Computed values

Y2Ni3AlGe4 [P-4m2] / AM05 / calculated band gap: 0.00 eV
ZrSeS [#115], +0.5% strain applied along the [100] axis / PBEsol / calculated band gap: 0.00 eV [expt.: unstrained ZrSeS (alloy, P-3m1): band gap = 1.32 eV (optical absorption)]
C<sub>3</sub>H<sub>5</sub>N<sub>9</sub> [#2], at p = 4.5 GPa / r2SCAN+D3(BJ) / calculated band gap: 3.26 eV
BaSrPt2Pb6 [Amm2], on the lattice of BaSrPt2Sn6 / TM / calculated band gap: 0.00 eV
Fe<sub>3</sub>PdPtNi<sub>7</sub> [#47] / HSE06 / calculated band gap: 0.00 eV
Ti2NbSe3Te3 [P3m1] / HSE06 / calculated band gap: 0.00 eV
Fe<sub>4</sub>Sb<sub>4</sub>Se<sub>3</sub>S [#1] / LDA (remark: doubtful: the k-points may have missed a band edge, or a crossing of bands) / calculated band gap: 0.47 eV
MgCdS2 [P3m1], on the lattice of MgZnS2 / LDA / calculated band gap: 2.34 eV
brownmillerite Sr<sub>2</sub>In<sub>2</sub>O<sub>5</sub>, +0.8% (100) biaxial strain / HSE06 / calculated band gap: 2.31 eV
Cu3Al [P63/mmc], -2.25% biaxial strain in the (10-10) plane, other dimensions held / r2SCAN / calculated band gap: 0.00 eV
L12 Fe<sub>3</sub>Ga, +2% strain applied along the [110] axis / HSE06 / calculated band gap: 0.00 eV
NbO [#221], +2.25% shear, axes [001] and [110] / PBEsol / calculated band gap: 0.00 eV [expt.: unstrained NbO (Pm-3m): band gap = 0 eV (a metal, no gap)]
In<sub>2</sub>Ga<sub>2</sub>PAsSb<sub>2</sub> [#38], same cell size and shape as Al<sub>2</sub>In<sub>2</sub>PAsSb<sub>2</sub> / vdW-DF / calculated band gap: 0.00 eV
Si<sub>3</sub>NbHf<sub>2</sub>N<sub>6</sub> [#156] / PBEsol+DMFT / calculated band gap: 0.00 eV
Ba<sub>3</sub>Cr<sub>2</sub>O<sub>8</sub> [#166], +2.25% biaxial strain parallel to (10-10), zero out-of-plane strain / HSE06 / calculated band gap: 2.15 eV
CoCuP [#216] / r2SCAN / calculated band gap: 0.00 eV